First-principles data

With GW (G0W0 from PBE), we obtain for MoWSe₂Te₂ in P3m1, trigonal (-2.4% [11̄00] uniaxial strain) (remark: doubtful) a computed band gap E_g of 0.8 eV.
With GFN1-xTB (tight binding), we obtain for Sn in P6₃/mmc, hexagonal an average volume per atom of 34 Å3/atom. Experimentally, Sn (I41/amd) has a volume of 27.05 Å³/atom (diffraction).
With GGA-PBEsol, we obtain for CuGaSe2 in P4/mmm (-1.5% uniaxial strain along [001]) (remark: doubtful) a uniaxial stress (tension positive) of -2.967 GPa.
With GGA-PBE, we obtain for Zr₃O in R3̄c, rhombohedral a near-Fermi-level density of states (DOS, window half-width ≈ 0.2 eV) of 0.444 states/eV per atom.
With GGA-PBEsol, we obtain for ScCd2NbO6 in P4/mmm (remark: doubtful) a near-Fermi-level density of states (DOS, window half-width ≈ 0.2 eV) of 0.040 states/eV per atom.
Calculations on InBN₂ in P4̄m2, tetragonal with GGA-PBEsol yield a unit-cell edge length a of 2.919 Å, a c lattice constant of 4.654 Å, a density of 6.435 g/cm3 and an average nearest-neighbor distance ⟨d_NN⟩ of 1.776 Å.
With r²SCAN, we obtain for WCrO6 in P4/mmm (-3% biaxial strain in the (001) plane, other dimensions held) a magnetization M of 0.0 μB/atom.
With PET-OMAD-S (machine-learned potential), we obtain for a two-dimensional crystal of BiSb₃Se₂Te₄ an E_f of -0.2 eV atom⁻¹.
Calculations on MnFe3 in P4/mmm (-1% biaxial strain in the (110) plane) with SevenNet-l3i5 (machine-learned potential) (remark: doubtful: it relaxed to a cell whose proportions differ from the given one's by over 8%) yield an average volume per atom of 11 Å3/atom.
Calculations on Cd₂BaPSb in P3m1, trigonal with LDA yield an E_f of -0.6 eV atom⁻¹.
With PBE+U, we obtain for V₆Mg₄O₁₃ in C2, monoclinic an E_f of -2.5 eV atom⁻¹.
Calculations on Cu₇InO₄ in C2/m, monoclinic (under biaxial strain of +2.25% in the (001) plane, other dimensions fixed) with GGA-PBEsol (remark: without LO-TO splitting) yield a highest phonon wavenumber at q = 0 (without LO–TO splitting) of 636 cm^-1.
With PET-OMAD-S (machine-learned potential), we obtain for Rb₄Sb₃Br₃ in Cm, monoclinic an average volume per atom of 40 Å3/atom.
With PBE+rVV10L, we obtain for HgPbI₄ in R3̄m, rhombohedral a m_h* (harmonic average over directions) of 0.908 m_e.
Calculations on a two-dimensional crystal of MoWSe₄ (uniaxial ε = +2.4% along the shortest lattice translation) with GGA-PBEsol yield a frequency of the lowest Γ-point optical mode (negative values denote imaginary frequencies) of 102.2 cm^-1.
Calculations on Ni₅PtMn₆ in P2/m, monoclinic with GGA-PBEsol yield a computed band gap E_g of 0.0 eV.
Calculations on SbNbS4 in P-6m2 with r2SCAN+rVV10 yield a near-Fermi-level density of states (DOS, window half-width ≈ 0.2 eV) of 0.694 states/eV per atom.
Calculations on AgNaCl₂ in P4/mmm, tetragonal with MACE-MPA-0+D3(BJ) (machine-learned potential) yield an average volume per atom of 21 Å3/atom.
Calculations on hcp Ag with CHGNet 0.3.0 (machine-learned potential) yield a polycrystalline shear modulus in the Voigt-Reuss-Hill approximation of 15.62 GPa, a VRH-averaged elastic modulus E of 43.79 GPa, a second-order elastic constant C11 of 98.26 GPa, a second-order elastic constant C12 of 67.13 GPa, a second-order elastic constant C13 of 59.05 GPa and a second-order elastic constant C33 of 100.5 GPa. When Ag (Fm-3m) is measured, the shear modulus is 28 GPa (approximate) and the Young's modulus is 82.7 GPa (isotropic).
With HSE06, we obtain for Sb₂Te₃ in C2/m, monoclinic a computed band gap E_g of 0.4 eV. In experiments on Sb2Te3 (R-3m), the band gap is 0.3 eV (300 K).
Calculations on SnGeTe2 in P4/mmm (+3% biaxial strain in the (001) plane) with GGA-PBE yield an average volume per atom of 32 Å3/atom.
With RPBE, we obtain for Ga₂La in P6/mmm, hexagonal (using the LaCu₂ cell parameters) a computed band gap E_g of 0.0 eV.
With r²SCAN, we obtain for TiSiN₂O in Cc, monoclinic (remark: doubtful: it includes the strain energy of another functional's geometry) an E_f of -1.9 eV atom⁻¹.
Calculations on SnGe₃Se₃Te in Pm, monoclinic (ε = +1.5% along [010], all other strain components zero) with rev-vdW-DF2 yield an average nearest-neighbor distance ⟨d_NN⟩ of 2.640 Å, a minimum first-shell coordination distance d_min of Te of 2.792 Å and a longest center-to-vertex distance in the Te coordination polyhedron of 2.832 Å.
Calculations on GaAlSc₂O₆ in R3, rhombohedral with LDA yield an electron effective mass of 0.60 m_e.
Calculations on FeOF in Pmn2₁, orthorhombic (-1.2% (001) biaxial strain) with r²SCAN yield a unit-cell edge length a of 2.977 Å, a b-axis length of 4.576 Å, a c lattice constant of 4.744 Å, a density of 4.669 g/cm3, an average nearest-neighbor distance ⟨d_NN⟩ of 1.928 Å and a minimum first-shell coordination distance d_min of O of 1.849 Å. In the lab, unstrained FeOF (rutile, P42/mnm) shows a density of 4.58 g/cm³ (X-ray density, X-ray cell).
Calculations on alpha-AlLiO₂ in R3̄m, rhombohedral (-0.5% [0001] uniaxial strain) with GGA-PBEsol (remark: without LO-TO splitting) yield a highest phonon wavenumber at q = 0 (without LO–TO splitting) of 715 cm^-1.
With PET-OMat-S (machine-learned potential), we obtain for WSi2 in Fm-3m an average volume per atom of 17 Å3/atom. Experiment gives WSi2 (I4/mmm) a volume of 13.48 Å³/atom (diffraction).
With GGA-PBE, we obtain for Si5C3 in P-43m an average volume per atom of 13 Å3/atom.
With GGA-PBEsol, we obtain for CaIn in Pm-3m an average volume per atom of 27 Å3/atom.
With PET-OMAD-S (machine-learned potential), we obtain for ZnMgO₂ in Pm, monoclinic (+2% (010) biaxial strain) a strain energy per atom of 5.346 meV per atom and a ⟨σ_∥⟩ (tension positive) of 3.704 GPa.
Calculations on LiNbO3-type TaLiO₃ (+2.4% (0001) biaxial strain) with SevenNet-l3i5+D3(BJ) (machine-learned potential) yield an average volume per atom of 11 Å3/atom. When unstrained TaLiO3 (R3c) is measured, the volume is 10.56 Å³/atom (diffraction).